Formula, Space group, System, Functional, Remark, Result, observed
rhombohedral Y3ScO6, R-3, "Sr on the Sc site (site 2 of 2), substituted fraction x = 1/4", hybrid DFT (HSE06), -, calculated widest band gap in the vicinity of the Fermi level 5.811 eV; calculated gap between the highest occupied and lowest unoccupied levels 0.000 eV; net spin magnetization integrated over the cell 1 μB; highest spin magnetic moment among all atomic sites 0.070 μB, -
NaInGe2O6 pyroxene, -, -, r2SCAN+D3(BJ), -, calculated widest band gap in the vicinity of the Fermi level 3.314 eV; calculated gap between the highest occupied and lowest unoccupied levels 3.314 eV, -
monoclinic GaAl5P4As2, Cm, "neutral Ga-on-As antisite (next to 2 Al and 2 Ga), 36-atom simulation cell", B3LYP, -, calculated widest band gap in the vicinity of the Fermi level 0.792 eV; highest spin magnetic moment among all atomic sites 0.341 μB, -
Cu2CoGeS4, I-42m, "Ag substituting for Cu, 1 in 8", DFT (r2SCAN), not the ground state, calculated widest band gap in the vicinity of the Fermi level 0.336 eV; calculated gap between the highest occupied and lowest unoccupied levels 0.336 eV, -
tetragonal Rb2SrCdAs2, P-4m2, "In on the Cd site, substituted fraction x = 1/4", DFT (r2SCAN), -, calculated widest band gap in the vicinity of the Fermi level 0.665 eV; calculated gap between the highest occupied and lowest unoccupied levels 0.000 eV, -
2H-MoS2, P63/mmc, "Pd substituting for Mo, 1 in 18", HSE06+D3(BJ), -, calculated widest band gap in the vicinity of the Fermi level 0.300 eV; calculated gap between the highest occupied and lowest unoccupied levels 0.179 eV, -
chalcopyrite-type ZnGeP2, -, "Ir on the Zn site, substituted fraction x = 1/8", hybrid DFT (HSE06), -, calculated widest band gap in the vicinity of the Fermi level 0.545 eV; calculated gap between the highest occupied and lowest unoccupied levels 0.000 eV; highest spin magnetic moment among all atomic sites 0.331 μB, "undoped ZnGeP2 (I-42d): band gap = 2.0 eV (single crystal, absorption edge and electroreflectance)"
trigonal Hf3TiS4Se4, P-3m1, "N on the S site (site 2 of 2), substituted fraction x = 1/12", HSE06+D3(BJ), -, calculated widest band gap in the vicinity of the Fermi level 0.273 eV; calculated gap between the highest occupied and lowest unoccupied levels 0.000 eV, -
rhombohedral Ti2Ru3Sb2, R3m, -, hybrid DFT (HSE06), -, calculated widest band gap in the vicinity of the Fermi level 1.107 eV; calculated gap between the highest occupied and lowest unoccupied levels 1.107 eV, -
hexagonal LaHCl2, P63/mmc, -, HSE06+D3(BJ), -, calculated widest band gap in the vicinity of the Fermi level 5.699 eV; calculated gap between the highest occupied and lowest unoccupied levels 5.699 eV, -
beta-PbO, Pbcm, "Hf substituting for Pb, 1 in 16", hybrid DFT (HSE06), -, calculated widest band gap in the vicinity of the Fermi level 1.842 eV; calculated gap between the highest occupied and lowest unoccupied levels 0.837 eV, undoped PbO (Pbcm): band gap = 2.7 eV (at an unstated temperature)
orthorhombic GeClBr, Pmn21, -, hybrid DFT (HSE06), -, calculated widest band gap in the vicinity of the Fermi level 2.820 eV; calculated gap between the highest occupied and lowest unoccupied levels 2.820 eV, -
rhombohedral RbK2LaBr6, R3, "neutral La vacancy defect, 40-atom simulation cell", DFT (PBEsol), -, calculated widest band gap in the vicinity of the Fermi level 2.711 eV; calculated gap between the highest occupied and lowest unoccupied levels 0.631 eV, -
InSnTe, -, "Sb on the Sn site in a sheet, substituted fraction x = 1/8", hybrid DFT (HSE06), -, calculated widest band gap in the vicinity of the Fermi level 0.863 eV; calculated gap between the highest occupied and lowest unoccupied levels 0.000 eV, -
orthorhombic In3GaAs3Sb, Amm2, "neutral In vacancy defect (next to 4 As), 32-atom simulation cell", DFT (r2SCAN), -, calculated widest band gap in the vicinity of the Fermi level 0.334 eV; calculated gap between the highest occupied and lowest unoccupied levels 0.000 eV, -
Hf2PtSe3Te3, -, "S on the Se site (site 2 of 3) in a sheet, substituted fraction x = 1/9", hybrid DFT (HSE06), -, calculated widest band gap in the vicinity of the Fermi level 0.963 eV; calculated gap between the highest occupied and lowest unoccupied levels 0.963 eV, -